Simulation summary

compound	symmetry	case	functional	remark	result	lab value
cubic cerium(IV) oxide	-	-	r2SCAN	-	mean atomic volume 13.5 Å³ per atom	volume = 13.19 Å³/atom (295 K, diffraction)
cubic barium difluoride	-	-	PBEsol	-	lattice constant a 6.131 angstrom; mass per unit volume 5.054 g cm⁻³; avg. NN distance r_NN 2.655 angstrom; d_min(Ba–first shell) 2.655 angstrom; distance from Ba to its farthest first-shell neighbor 2.655 angstrom	a = 6.194 Å (CaF2 type, powder, 300 K, X-ray diffraction), density = 4.9 g/cm³
B2 ZrRu	Pm-3m, #221	-	PBEsol+SOC	-	electronic density of states near the Fermi level (within about 0.2 eV) 0.310 states/eV per atom; average band velocity magnitude at E_F 6.947 10⁵ m/s	-
IrRhAl2	P4/mmm, #123	-	PBE	doubtful	electronic density of states near the Fermi level (within about 0.4 eV) 0.284 states/eV per atom	-
Hf2Ge	I4/mcm, #140	+1.5% (001) biaxial strain	r2SCAN	doubtful	E_strained − E_unstrained 7.914 meV/atom	-
RbO3F	R3m, #160	-	WC	-	theoretical E_g^dir 2.234 eV	-
ZnTe (zinc telluride)	F-43m, #216	-2.4% (001) biaxial strain	optB86b-vdW	-	hole conductivity effective mass (directional harmonic mean) 0.178 m₀; E_strained − E_unstrained 6.674 meV/atom; half-trace of the in-plane stress tensor (compression negative) -1.595 GPa	unstrained ZnTe (zinc blende, F-43m): hole mass = 0.6 m_e (single value)
LiPt5	P6/mmm, #191	-	r2SCAN	-	mean atomic volume 17.5 Å³ per atom	-
CrB-type nickel monoboride	-	-1.2% (100) biaxial strain	PBEsol	-	electronic density of states near the Fermi level (within about 0.2 eV) 0.286 states/eV per atom; average band velocity magnitude at E_F 4.424 10⁵ m/s; Drude plasma energy ħω_p averaged over directions 4.803 eV; ρ_0λ averaged over transport directions 11.44 10⁻¹⁶ Ω m²; E_strained − E_unstrained 2.752 meV/atom; half-trace of the in-plane stress tensor (compression negative) -4.962 GPa	-
TaWMo2	Fm-3m	-	PBE	-	E_f -0.14 eV/atom	-
CoCuAl2	Fm-3m, #225	-	EAM (force field)	-	bulk modulus B_0 81 GPa	-
rock-salt cadmium(II) sulfide	-	-	PBEsol	-	energy relative to wurtzite 87.46 meV/atom	-
InGaN2	P-4m2	-	PBEsol	-	wavenumber of the lowest-lying optical phonon at the Brillouin zone centre (negative if imaginary) 146.0 1/cm; directionally averaged lattice thermal conductivity κ_L at room temperature 93.72 W/(m K); 300 K lattice thermal conductivity (LTC) transverse to the c axis 102.4 W/(m K); lattice thermal conductivity κ_L along c at room temperature 76.35 W/(m K); average lattice thermal conductivity of the isotopically pure crystal at room temperature 100.5 W/(m K)	-
L11 PtCu	R-3m	+1% biaxial strain in the (0001) plane	MEAM (force field)	without LO-TO splitting	maximum zone-center phonon frequency (no LO-TO splitting) 173 1/cm	-
hcp hafnium metal	P63/mmc, #194	+2.25% [1-100]/[11-20] shear strain	PBEsol	-	electronic density of states near the Fermi level (within about 0.2 eV) 0.813 states/eV per atom; Drude plasma energy ħω_p averaged over directions 4.225 eV; ρ_0λ averaged over transport directions 13.57 10⁻¹⁶ Ω m²; E_strained − E_unstrained 1.783 meV/atom; τ 1.240 GPa	-
PdTe2	P-3m1	-1.5% uniaxial strain along [11-20]	PBEsol	-	room-temperature resistivity 17.8 uOhm cm	unstrained PdTe2 (P-3m1): resistivity = 23 μΩ cm (single crystal, 295 K, electrical transport)
hexagonal zinc(II) sulfide	-	-	r2SCAN	-	hole conductivity effective mass (directional harmonic mean) 0.475 m₀	hole mass = 1.4 m_e (along c, top)
NbAs (niobium monoarsenide)	P63/mmc, #194	-	PBEsol	-	mean atomic volume 17.3 Å³ per atom	NbAs (I41md): volume = 17.39 Å³/atom (diffraction)
TaVC2	P-6m2, #187	-	r2SCAN	without LO-TO splitting	maximum zone-center phonon frequency (no LO-TO splitting) 682 1/cm	-
Ga2AlP3	I-4m2, #119	-	PBE	-	mean atomic volume 21.2 Å³ per atom	-
sphalerite-type cadmium(II) telluride	-	-	PBEsol	without LO-TO splitting	maximum zone-center phonon frequency (no LO-TO splitting) 143 1/cm	highest zone-centre phonon = 141 cm⁻¹ (Raman scattering)
orthorhombic silicon(IV) sulfide	Ibam, #72	+3.6% uniaxial deformation along [100]	PBEsol+D3	-	theoretical E_gap 2.50 eV	-
B2AsSb	P-4m2, #115	-	SCAN	-	mean atomic volume 15.8 Å³ per atom	-
AlB2-type HfB2	P6/mmm	-	LDA	-	mean atomic volume 9.5 Å³ per atom	volume = 9.90 Å³/atom (diffraction)
YAl2Si2	P-3m1	-	PBEsol	-	out-of-plane (c-axis) ρλ product 95.07 10⁻¹⁶ Ω m²	-
rock-salt magnesium monosulfide	Fm-3m, #225	+3% uniaxial deformation along [001]	PBEsol	-	mean atomic volume 17.7 Å³ per atom	unstrained MgS (Fm-3m): volume = 17.61 Å³/atom (diffraction)
CsNaF2	P4/mmm, #123	-	PBEsol	-	mass per unit volume 3.722 g cm⁻³; avg. NN distance r_NN 2.769 angstrom; average distance d_avg from Cs to the 6 nearest atoms 2.786 angstrom; average distance d_avg from Na to the 6 nearest atoms 2.786 angstrom	-
galena (PbS)	Fm-3m	at 1 GPa	PBEsol	-	Hill shear modulus 34.09 GPa; E_VRH 86.97 GPa; elastic tensor component C11 160.1 GPa; elastic tensor component C12 16.73 GPa; elastic tensor component C44 19.67 GPa; isotropic Poisson ratio (VRH) 0.275	PbS (Fm-3m) at ambient pressure: Young's modulus = 68.95 GPa (polycrystal, resonant ultrasound spectroscopy), C11 = 124 GPa, C44 = 25 GPa (single crystal), Poisson's ratio = 0.27 (295 K, Voigt-Reuss-Hill average of measured elastic constants); PbS (cubic, Fm-3m) at ambient pressure: shear modulus = 33 GPa (293 K, polycrystal average from single-crystal data), C12 = 29.8 GPa
rock-salt InN	Fm-3m	-	PBEsol	-	bulk modulus B_0 179 GPa	bulk modulus = 170 GPa
AlB2-type titanium diboride	-	+1.2% uniaxial deformation along [1-100]	r2SCAN	-	mean atomic volume 8.6 Å³ per atom	unstrained TiB2 (P6/mmm): volume = 8.59 Å³/atom (diffraction)
TaMo2	I4/mmm, #139	-	PET-OMAD-S (machine-learned potential)	-	bulk modulus B_0 235 GPa	-
SnSi3	R3m, #160	constrained to the GeSi3 lattice	PBEsol	-	electronic density of states near the Fermi level (within about 0.2 eV) 0.094 states/eV per atom	-